{"formula": "cubic Li4MgPd6Ag4Si16", "sg": "F-43m", "xc": "r²SCAN", "bulk modulus [GPa]": 70}
{"formula": "monoclinic BaIn2F8", "sg": "C2/m", "xc": "r²SCAN", "bulk modulus [GPa]": 106}
{"formula": "rhombohedral InGeSe3", "sg": "R-3", "xc": "r²SCAN", "bulk modulus [GPa]": 23}
{"formula": "tetragonal ScMg2Sn", "sg": "I4/mmm", "xc": "r²SCAN+rVV10", "bulk modulus [GPa]": 57}
{"formula": "rhombohedral HoOF (holmium oxyfluoride)", "sg": "R-3m", "xc": "r²SCAN", "bulk modulus [GPa]": 157}
{"formula": "ScNi4Sn", "sg": "F-43m", "xc": "r²SCAN", "bulk modulus [GPa]": 167}
{"formula": "monoclinic Cu2ScTe3", "sg": "C2/m", "xc": "r²SCAN", "bulk modulus [GPa]": 40}
{"formula": "CdAlSbTe", "sg": "Pmn21", "xc": "r²SCAN", "bulk modulus [GPa]": 47}
{"formula": "orthorhombic Sr2MnAs2", "sg": "Ibam", "xc": "r²SCAN+rVV10", "bulk modulus [GPa]": 50}
{"formula": "monazite lanthanum phosphate", "xc": "r²SCAN", "bulk modulus [GPa]": 116, "measured": "bulk modulus = 99 GPa (monazite)"}
{"formula": "Li11ZrAs5", "sg": "Cm", "xc": "r²SCAN", "bulk modulus [GPa]": 35}
{"formula": "monoclinic MgNiP4O12", "sg": "C2/c", "xc": "r²SCAN+U", "bulk modulus [GPa]": 71}
{"formula": "orthorhombic Ba2La3NdCu2O10", "sg": "Amm2", "xc": "r²SCAN+rVV10", "bulk modulus [GPa]": 130}
{"formula": "tetragonal SrV4O9", "sg": "P4/n", "xc": "r²SCAN", "bulk modulus [GPa]": 55}
{"formula": "Cu3Sn", "sg": "Cmcm", "xc": "r²SCAN", "bulk modulus [GPa]": 125, "measured": "bulk modulus = 113.8 GPa (by the pulse-echo method)"}
{"formula": "L12 NbRu3", "xc": "GGA-PBEsol", "bulk modulus [GPa]": 296}
{"formula": "HfRhPd4", "sg": "Cmmm", "xc": "r²SCAN", "bulk modulus [GPa]": 194}
{"formula": "rhombohedral Li2Pd2Ge", "sg": "R-3m", "xc": "r²SCAN", "bulk modulus [GPa]": 95}
{"formula": "monoclinic CaY2Te4", "sg": "C2/m", "xc": "r²SCAN", "bulk modulus [GPa]": 30}
{"formula": "hexagonal ThAl3", "sg": "P63/mmc", "xc": "r²SCAN", "bulk modulus [GPa]": 89}
{"formula": "tetragonal MnFeGa2", "sg": "P4/mmm", "xc": "r²SCAN+rVV10", "bulk modulus [GPa]": 127}
{"formula": "cubic TlPaO3", "sg": "Pm-3m", "xc": "GGA-PBEsol", "bulk modulus [GPa]": 146}
{"formula": "Tl2Cd5Se8", "sg": "I-4m2", "xc": "r²SCAN+rVV10", "bulk modulus [GPa]": 40}
{"formula": "HfTiN2", "sg": "P63/mmc", "xc": "r²SCAN", "bulk modulus [GPa]": 266}
{"formula": "Ra4Al2O7", "sg": "P21/c", "xc": "r²SCAN", "bulk modulus [GPa]": 56}
{"formula": "monoclinic BiAsO4 (bismuth arsenate)", "sg": "P21/c", "xc": "r²SCAN+rVV10", "bulk modulus [GPa]": 100}
{"formula": "orthorhombic Y2Co2Zn", "sg": "Immm", "xc": "r²SCAN", "bulk modulus [GPa]": 86}
{"formula": "monoclinic Ca2MnSbO6", "sg": "P21/m", "xc": "r²SCAN+U", "bulk modulus [GPa]": 152}
{"formula": "tetragonal AgCuHgGeS4", "sg": "I-4", "xc": "r²SCAN+rVV10", "bulk modulus [GPa]": 71}
{"formula": "tetragonal ordered Ba0.8Sr0.2O", "sg": "I4/m", "xc": "r²SCAN+rVV10", "bulk modulus [GPa]": 81}
{"formula": "tetragonal Mn4RuAl5", "sg": "P4/m", "xc": "r²SCAN", "bulk modulus [GPa]": 109}
{"formula": "ScCuIn2", "sg": "Cmcm", "xc": "GGA-PBEsol", "bulk modulus [GPa]": 87}